Task: estimate the GGA-PBEsol result for hexagonal B3Co3FeNi3 (P6_3mc).
Answer: bulk modulus B 257 GPa

Task: estimate the r2SCAN+rVV10 result for triclinic Bi5Ge4Hf (P1).
Answer: D_calc 8.86 g/cm^3, formation energy with respect to competing phases 116 meV per atom, E_coh 3.61 eV per atom and electronic density of states at the Fermi level N(EF) 0.29 per eV per atom

Task: estimate the r²SCAN result for rhombohedral O3ScZr (R32).
Answer: D_calc 4.98 g/cm^3, formation energy with respect to competing phases 160 meV per atom, E_coh 7.12 eV per atom and electronic density of states at the Fermi level N(EF) 0.31 per eV per atom

Q: What does r2SCAN+rVV10 give for triclinic F2SSn (P-1)?
A: The net magnetic moment μ is 0.0 μ_B/atom.

Task: estimate the r²SCAN result for BaAl(BO3)F2 (P-62c).
Answer: net magnetic moment μ 0.0 μ_B/atom

Task: estimate the r²SCAN result for tetragonal Ba2Ca2OSb2 (I4/mmm).
Answer: cell volume per atom 30 Å3/atom

Task: estimate the PBEsol+DMFT at 600 K with a fixed double counting result for tetragonal Cr2Ge2TiZr (I4mm).
Answer: share of the density of states projected onto magnetic ions at the poorer gap edge in dynamical mean-field theory (0 if there is no gap or a wide band sets it) 0.00 %

Task: estimate the r²SCAN result for Sr2SnWO6 (P-1).
Answer: D_calc 6.36 g/cm^3, formation energy with respect to competing phases 52 meV per atom and E_coh 5.81 eV per atom

Task: estimate the r²SCAN result for Ni9Sn (Cmmm).
Answer: formation energy from the elements 0.0 eV per atom

Q: What does r²SCAN give for cubic Fe3Pd4Sn4Ti4 (P-43m) (remark: the magnetic order is undecided)?
A: The maximum local magnetic moment is 2.42 μB, the saturation magnetization is 0.08 T, the absolute value of the spin polarization at EF is 6 % and the energetic preference for ferromagnetism over the lowest-lying alternative ordering is -23 meV per magnetic atom.

Task: estimate the r2SCAN+rVV10 result for tetragonal H5IrO4Th3 (P4/mbm).
Answer: bulk modulus B 151 GPa

Task: estimate the r2SCAN+U result for rhombohedral FeNi3O8RuZn (R3m).
Answer: cell volume per atom 11 Å3/atom

Q: What does r2SCAN+rVV10 give for triclinic BiMo2O7 (P-1)?
A: The net magnetic moment μ is 0.0 μ_B/atom.

Task: estimate the r²SCAN result for Zr3Ni4Bi4 (I-42m).
Answer: theoretical E_gap 0.6 eV

Task: estimate the r2SCAN+rVV10 result for Y2ZrGeSe6 (P-1).
Answer: D_calc 5.55 g/cm^3, formation energy with respect to competing phases 41 meV per atom and E_coh 5.07 eV per atom

Task: estimate the r2SCAN+rVV10 result for tetragonal CuGaGe2P4 (P-42c) (no spin).
Answer: cell volume per atom 19 Å3/atom

Task: estimate the GGA-PBEsol result for trigonal Be2Ni (P-3m1).
Answer: bulk modulus B 174 GPa

Q: What does r²SCAN give for rhombohedral Be15CrFe7Si (R3m)?
A: The net magnetic moment μ is 0.7 μ_B/atom.

Task: estimate the r²SCAN result for Cs3Mn3GaAsF9 (C222).
Answer: net magnetic moment μ 0.0 μ_B/atom

Q: What does r2SCAN+rVV10 give for the (010) surface of Li2CdSnTe4 (Pmn21)?
A: The ionisation energy is 5.5 eV.

Task: estimate the r²SCAN result for rhombohedral MoY (R-3m).
Answer: formation energy from the elements 0.3 eV per atom

In experiments on NaGaH4 (Cmcm), the volume is 13.32 Å³/atom (diffraction).
Q: What does r2SCANh give for orthorhombic sodium tetrahydridogallate (NaGaH4) (Cmcm)?
A: The cell volume per atom is 13 Å3/atom.

Task: estimate the derived from the RPA on the spins' coupling (on r2SCAN+U's orbitals) result for wurtzite manganese monoselenide.
Answer: EFM − E_AFM for the lowest antiparallel configuration (RPA) 57 meV per magnetic atom

Q: What does r²SCAN give for monoclinic AlIn2N2 (Pm)?
A: The theoretical E_gap is 0.0 eV.

Measurements on Fe2O3 (γ, defect spinel, Fd-3m) find a saturation moment per atom of 0.5 μB.
Q: What does r2SCAN+U give for monoclinic diiron trioxide (Fe2O3) (C2/m)?
A: The net magnetic moment μ is 0.0 μ_B/atom.

Q: What does r2SCAN+rVV10 give for the (114) surface of MgMo3Co4Ge4 (I-42m) (no spin) (remark: may be polar)?
A: The specific surface energy is 2.8 J m⁻².

Q: What does r²SCAN give for orthorhombic Ba3P4Sc2 (Pnnm)?
A: The formation energy from the elements is -1.4 eV per atom.

Q: What does r²SCAN give for rhombohedral HfO7Pa2 (R-3m)?
A: The formation energy from the elements is -3.8 eV per atom.

Task: estimate the r2SCAN+DMFT at 600 K result for monoclinic H2MnN6V11 (Pm) (double counting: following, bands: r2scan, kelvin: 600).
Answer: share of the density of states projected onto magnetic ions at the poorer gap edge in dynamical mean-field theory (0 if there is no gap or a wide band sets it) 0.00 %

Q: What does r2SCAN+rVV10 give for orthorhombic O6Pb2Ti (Pbcn)?
A: The D_calc is 8.33 g/cm^3, the formation energy with respect to competing phases is 20 meV per atom and the E_coh is 4.93 eV per atom.

As measured, Bi2Ge3Te6 (R-3m) has a band gap of 0.24 eV (0 K).
Task: estimate the HSE result for rhombohedral Bi2Ge3Te6 (R3m).
Answer: theoretical E_gap 0.0 eV

Q: What does r²SCAN give for hexagonal TeTm8 (P-62m)?
A: The bulk modulus B is 50 GPa.